## Bi2Te3 in R-3m, sheet, 2 layers
HSE06@PBE results
calculated smallest direct gap: 0.862 eV
experiment: bulk Bi2Te3 (R-3m): smallest direct gap 0.18 eV

## t-ZrO2, (100) facet, t_film = 7.2 Å
PBEsol results
electron affinity: 2.50 eV
experiment: ZrO2 (phase not stated): electron affinity 2.5 eV

## GeBiSbTe4 in R3m, 2D sheet, 2-layer slab
vdW-DF-cx results
remark: doubtful: the gap is so narrow that the bands may be crossed or inverted
calculated band gap: 0.02 eV
experiment: bulk GeBiSbTe4 (trigonal, R-3m): band gap 0.2 eV

## Al6As5P in P31m, (10-10) facet, t_film = 18.1 Å
WC results
electron affinity: 3.77 eV

## Na5SrCaP3 in I-4m2, (100) facet, t_film = 9.9 Å
HSE06@PBE results
remark: doubtful: the step to a band edge, which was taken from another method's bands, may not hold here
ionization energy: 2.79 eV

## Cu2O in Pn-3m, (111) facet, t_film = 12.2 Å
PBEsol+U results
calculated smallest direct gap: 0.829 eV
experiment: bulk Cu2O (Pn-3m): band gap 2.2 eV (direct)

## LiCaP in P31m, Mg on the Li site, 1-in-9 replacement
PBEsol results
remark: doubtful
net spin moment of the cell: 0.478 μB
largest spin moment on one atom: 0.011 μB

## Ta2NbWAl12 in Pmmm, neutral Al vacancy (site 2 of 6), 32-atom cell, μ_i = μ_i(pure element)
PBEsol results
formation energy: 1.62 eV

## Ge3Sn5 in Cm
PBE results
volume: 33.5 Å³/atom

## gamma-LiAlO2, (001) facet, t_film = 7.8 Å
revTPSS results
electron affinity: 2.34 eV

## InGaSe2, neutral Se vacancy (next to 3 In) in a sheet, under +2% of biaxial strain in its plane, 36-atom cell
PBE+D3 results
remark: doubtful
electron affinity: 4.51 eV

## ScInAl2O6 in P-3m1
r2SCAN results
lattice constant a: 3.240 Å
lattice constant c: 11.70 Å

## CsCl-type LaHg
PBE results
remark: doubtful
density of states within about 0.4 eV of the Fermi level: 1.152 states/eV per atom

## rock-salt HfN in Fm-3m, neutral H interstitial, 32-atom cell, N-rich
PBEsol results
formation energy: 1.39 eV

## SiC in P-6m2, (11-20) facet, t_film = 6.2 Å
HSE03 results
calculated band gap: 1.23 eV
experiment: bulk SiC (6H, P63mc): band gap 3.0 eV (298 K)

## lonsdaleite Ge
HSEsol results
calculated band gap: 0.32 eV

## SrCuO2 in Cmcm, (001) surface, 6.0 Å film
PBEsol results
density of states within about 0.2 eV of the Fermi level: 0.729 states/eV per atom

## HfTiO4 in P21, neutral Hf vacancy, 24-atom cell
PBEsol results
remark: doubtful: the run may have ended in a false, metastable or unconverged electronic or spin state
net spin moment of the cell: 0.001 μB
largest spin moment on one atom: 0.000 μB

## Hf3ZrO8 in Pmm2, V substituting for Hf (site 1 of 2), 1 in 6
SCAN results
largest spin moment on one atom: 0.960 μB

## Al3V3N8 in Pm, neutral N vacancy (site 8 of 8), 28-atom cell
LDA+U results
calculated widest gap near the Fermi level: 0.354 eV
calculated gap between filled and empty levels: 0.225 eV

## cubic BAs
PBE results
remark: doubtful: the k-points may have missed a band edge, or a crossing of bands
calculated widest gap near the Fermi level: 1.290 eV
calculated gap between filled and empty levels: 1.290 eV
experiment: band gap 1.83 eV (zincblende, single crystal, UV-Vis transmission)

## Nb8C3N3 in C222
PET-OMAD-S (machine-learned potential) results
transverse speed of sound in a polycrystal: 4.056 km/s
elastic Debye temperature: 587.2 K

## MgCd2ZnS4 in P3m1
PET-OMAD-S (machine-learned potential) results
shear modulus (Hill average): 19.20 GPa
Young's modulus (Hill average): 52.18 GPa
elastic constant C11: 86.82 GPa
elastic constant C12: 50.81 GPa
elastic constant C13: 43.33 GPa
elastic constant C33: 106.9 GPa

## Au4Ag in R-3m, (10-11) facet, t_film = 7.4 Å
PBEsol results
mean distance to the nearest neighbour: 2.797 Å
distance between the film's outermost nuclei: 6.706 Å
shortest distance between two atoms: 2.787 Å

## TiSi in Cmmm, (010) facet, t_film = 10.3 Å
PBE results
remark: doubtful: it includes the strain energy of another functional's geometry
surface energy: 1.10 J/m2

## hexagonal TaSi2, Ge on the Si site, 16.7% Ge doping
rSCAN results
density of states within about 0.4 eV of the Fermi level: 0.283 states/eV per atom

## NbWS3Se in P3m1, neutral Se-on-S antisite defect (site 1 of 3), 24-atom supercell
PBE+D3(BJ) results
density of states within about 0.4 eV of the Fermi level: 0.377 states/eV per atom

## L10 TiAl
PBEsol results
density of states within about 0.4 eV of the Fermi level: 0.878 states/eV per atom
Drude plasma energy (mean over directions): 4.847 eV
Drude plasma energy (in the basal plane): 5.029 eV
Drude plasma energy (along c): 4.461 eV
resistivity times mean free path, ρλ (mean over directions): 8.782 10⁻¹⁶ Ω m²
resistivity times mean free path, ρλ (in the basal plane): 8.097 10⁻¹⁶ Ω m²

## Ti2SiGe in Pmmm, neutral Ge vacancy, 32-atom cell
PBE results
density of states within about 0.4 eV of the Fermi level: 0.749 states/eV per atom

## thortveitite-type Cd2V2O7, (110) facet, t_film = 16.6 Å
PBE results
surface energy: 0.35 J/m2

## LaH2F in P6/mmm
HSE03 results
calculated widest gap near the Fermi level: 3.108 eV
calculated gap between filled and empty levels: 3.108 eV

## 3R-MoS2
HSE06@PBE results
calculated band gap: 1.23 eV